Simulation summary

ordered In0.6Ga0.2Al0.2N (#160), +1.5% biaxial strain in the (10-10) plane; DFT-PBEsol; E(ε) − E(0) 5.271 meV atom⁻¹; average of the two in-plane principal stresses (tension taken as positive) 4.084 GPa
Ag2TeI4 (#87), +1.6% biaxial strain in the (100) plane, other dimensions held; MACE-MPA-0 (machine-learned potential) (remark: without LO-TO splitting); maximum zone-center phonon frequency (no LO-TO splitting) 130 cm⁻¹
L12 CoNi3, +2.4% biaxial strain in the (001) plane; MEAM (force field); E(ε) − E(0) 9.173 meV atom⁻¹; average of the two in-plane principal stresses (tension taken as positive) 5.410 GPa
SnZrO4 (#65); DFT (LDA); calculated band-gap energy 2.1 eV
ordered In0.5Ga0.5BN2 (#121), -0.8% biaxial strain in the (110) plane; DFT-PBEsol; E(ε) − E(0) 2.155 meV atom⁻¹; average of the two in-plane principal stresses (tension taken as positive) -4.523 GPa
MnC2N2SeS (#8); r²SCAN+rVV10 (remark: not the ground state; doubtful); average electron effective mass 1.16 m₀
AuCu4Lu (#216); WC (remark: doubtful: it includes the strain energy of another functional's geometry); formation enthalpy -0.4 eV atom⁻¹
ordered CsSbS0.5TeSe0.5 (#1); TPSSh; calculated band-gap energy 2.0 eV
fcc Cu, +1% uniaxial strain along [110]; DFT-PBEsol; near-Fermi-level density of states (DOS, window half-width ≈ 0.2 eV) 0.300 states/eV per atom; mean carrier speed at the Fermi energy 10.84 10⁵ m/s; orientationally averaged unscreened plasma frequency 9.047 eV; direction-averaged ρλ 6.544 10⁻¹⁶ Ω m²; E(ε) − E(0) 0.522 meV atom⁻¹; stress along the uniaxial loading direction (positive for tension) 1.441 GPa; vs experimental value: unstrained Cu (Fm-3m): plasma energy 8.8 eV (by fitting optical data)
PbMg2Se2S (#12); DFT-HSE06; crystallographic density Dx 5.535 g/cm3; average nearest-neighbour interatomic distance 2.766 angstrom; average distance from S to its 6 nearest neighbors 2.700 angstrom; average distance from Se to its 6 nearest neighbors 2.883 angstrom
InSbTe4 (#12); DFT-PBEsol; softest optical mode frequency at q = 0 (negative if unstable) 38.49 cm⁻¹
CuZrSc4 (#123); DFT-PBEsol; bulk modulus B 69 GPa